Computed values

## zinc-blende GaSb [F-43m], -1.2% biaxial strain in the (001) plane
PBEsol results
transverse speed of sound in a polycrystal: 2.347 km/s
elastic Debye temperature: 255.5 K
measured: unstrained GaSb (F-43m): transverse speed of sound = 2.52 km/s; unstrained GaSb (zincblende, F-43m): Debye temperature = 266 K (300 K)

## ordered GaP$_{0.5}$Sb$_{0.5}$ [P$\bar{4}$m2, tetragonal]
PET-OMAD-S (machine-learned potential) results
remark: without LO-TO splitting
top optical phonon: 320 cm-1

## W$_{2}$Ag [I4/mmm, tetragonal]
PET-OMat-S (machine-learned potential) results
volume: 16 Å³/atom

## ZnO, +0.75% [0001] uniaxial strain
MACE-MPA-0 (machine-learned potential) results
lowest optical phonon at the zone centre (negative if imaginary): 92.83 cm⁻¹

## ordered In$_{0.5}$Al$_{0.5}$N [R3m, rhombohedral], same cell size and shape as GaAlN$_{2}$
HSE06@PBE results
calculated smallest direct gap: 2.569 eV
measured: In0.5Al0.5N (alloy, wurtzite, P63mc): optical gap = 2.56 eV (film, sputtered on sapphire, degenerate n-type 10^20-10^21 cm-3, Burstein-Moss shifted)

## tetragonal PbTiO$_{3}$
GW (G₀W₀@PBE) results
calculated band gap: 3.2 eV

## brucite (MgH$_{2}$O$_{2}$)
r2SCAN+D3(BJ) results
lattice constant a: 3.118 Å
lattice constant c: 4.574 Å
density: 2.515 g/cm³
mean distance to the nearest neighbour: 1.186 Å
shortest distance from H to its first shell of neighbours: 0.963 Å
longest distance from H to its first shell of neighbours: 0.963 Å
measured: a = 3.14 Å (brucite), density = 2.36 g/cm³ (hexagonal, 298 K)

## wurtzite GaN [P63mc], -2.25% biaxial strain in the (0001) plane
PBEsol results
elastic constant C33: 432.9 GPa
elastic constant C44: 86.80 GPa
energy relative to the unstrained cell: 17.54 meV/atom
Poisson's ratio (Hill average): 0.288
longitudinal speed of sound in a polycrystal: 7.567 km/s
transverse speed of sound in a polycrystal: 4.130 km/s
measured: unstrained GaN (P63mc): longitudinal speed of sound = 7.799 km/s (single crystal, average of measured single-crystal elastic constants), transverse speed of sound = 4.44 km/s (from the single-crystal elastic constants); unstrained GaN (wurtzite, P63mc): C33 = 398 GPa (single crystal, bulk), C44 = 105 GPa, Poisson's ratio = 0.23

## beta-cristobalite SiO$_{2}$ [I$\bar{4}$2d, tetragonal], +2% [001] uniaxial strain
PBEsol results
lattice constant a: 4.970 Å
lattice constant c: 7.500 Å
density: 2.155 g/cm³
mean distance to the nearest neighbour: 1.622 Å
shortest distance from O to its first shell of neighbours: 1.622 Å
longest distance from O to its first shell of neighbours: 1.622 Å
measured: unstrained SiO2 (hexagonal): density = 2650 kg/m³ (298 K); unstrained SiO2 (β-cristobalite, I-42d): a = 5.07, c = 7.17 Å

## fluorite-type SrCl$_{2}$ [Fm$\bar{3}$m, cubic]
optB88-vdW results
mean electron mass: 0.32 m_e

## 2H-SiC, (10$\bar{1}$0) in-plane biaxial strain of +4.5%
PBEsol results
calculated band gap: 1.8 eV
measured: unstrained SiC (2H, P63mc): band gap = 3.2 eV

## B2 ScCu [Pm$\bar{3}$m, cubic]
LDA results
remark: without LO-TO splitting
top optical phonon: 196 cm-1

## B3 AlP
HSE06 results
calculated band gap: 2.3 eV
measured: band gap = 2.41 eV (adamantine, 300 K)

## TaTiAl6 [Cmmm]
EAM (force field) results
elastic Debye temperature: 274.7 K

## Ba [Im-3m], at 3 GPa
PET-OMat-S (machine-learned potential) results
volume: 50 Å³/atom
measured: Ba (Im-3m) at ambient pressure: volume = 63.44 Å³/atom (300 K, diffraction)

## AlB2-type TaB2 [P6/mmm]
r2SCAN results
density of states within about 0.2 eV of the Fermi level: 0.319 states/eV per atom
mean Fermi velocity: 9.082 10⁵ m/s
shear modulus (Hill average): 211.3 GPa
Young's modulus (Hill average): 518.5 GPa
elastic constant C11: 627.3 GPa
elastic constant C12: 147.1 GPa
measured: shear modulus = 228 GPa (powder), Young's modulus = 478 GPa (ceramic, 298 K, extrapolated to zero porosity)

## HfZrNb2N4 [P-6m2]
r2SCAN results
energy of formation: -1.6 eV/atom

## B2 HfRu [Pm$\bar{3}$m, cubic]
r2SCAN results
density of states within about 0.2 eV of the Fermi level: 0.176 states/eV per atom

## Hf$_{2}$Ge [I4/mcm, tetragonal], +2.4% (001) biaxial strain, out-of-plane dimension fixed
PBEsol results
energy relative to the unstrained cell: 22.23 meV/atom
mean in-plane stress, positive in tension: 7.455 GPa

## SrMg$_{2}$As$_{2}$ [P$\bar{3}$m1, trigonal]
revPBE results
calculated band gap: 1.4 eV

## NiB [Cmcm]
PBEsol results
longest distance from Ni to its first shell of neighbours: 2.151 Å

## Sc2AlN3 [Immm]
LDA results
calculated band gap: 0.3 eV

## MoPt$_{2}$ [Immm, orthorhombic]
optB88-vdW results
calculated band gap: 0.0 eV

## ordered Ta$_{0.5}$Nb$_{0.5}$P [P$\bar{6}$m2, hexagonal]
vdW-DF-C09 results
volume: 16 Å³/atom